formula & symmetry & method & result & lab value \\
\hline
Li4NpO5 & I4/m & DFT-r2SCAN & B0 91 GPa & - \\
K2AgTaSe4 & Fddd & r2SCAN+rVV10 & magnetic moment 0.00 μ_B/atom & - \\
ZnGeF6 & Pnn2 & DFT-HSE06 & calculated Eg^dir 7.50 eV; ρ_calc 3.88 g/cm³; energy relative to competing phases 37 meV per atom & - \\
α-VO(SO4) & - & r2SCAN+rVV10 & V/N 11.0 Å³ per atom & volume = 11.48 Å³/atom (diffraction) \\
EuIrSn2 & Cmcm & DFT-r2SCAN & magnetic moment 0.00 μ_B/atom & - \\
alpha-cristobalite BeF2 & - & DFT-r2SCAN & modulus of rigidity 23.4 GPa; tensile modulus 38 GPa & - \\
Zr5SnBi2 & C2/m & DFT-PBE & B0 101 GPa & - \\
monoclinic wolframite ScNbO4 & - & DFT-PBE & magnetic moment 0.00 μ_B/atom & - \\
Bi2O3 & C2/m & r2SCAN+rVV10 & calculated band gap 2.28 eV & Bi2O3 (P21/c): optical gap = 2.79 eV (at an unstated temperature, by diffuse reflectance, on a powder of microrods) \\
Gd2Pd & Pnma & DFT-r2SCAN & magnetic moment 5.16 μ_B/atom & - \\
OsO3F2 & Ima2 & r2SCAN+rVV10 & ρ_calc 5.08 g/cm³; energy relative to competing phases 25 meV per atom; cohesive energy 4.48 eV/atom & - \\
Na3VNF5 & P-1 & r2SCAN+U & largest atom-resolved magnetic moment 1.70 Bohr magnetons; magnetic polarization J 0.00 T; E(lowest non-FM order) − E(FM) -239.5 meV per magnetic atom & - \\
WCl3 & Pm-3m & r2SCAN+rVV10 & largest atom-resolved magnetic moment 1.61 Bohr magnetons; magnetic polarization J 0.00 T; E(lowest non-FM order) − E(FM) -385.1 meV per magnetic atom & - \\
BaZnAl & P-6m2 & DFT-r2SCAN & V/N 30.0 Å³ per atom & - \\
LiAl(CN2)2 & C2/m & r2SCAN+rVV10 & calculated Eg^dir 4.17 eV & - \\
IrTeBr & C2/m & DFT-HSE06 & calculated band gap 1.52 eV & - \\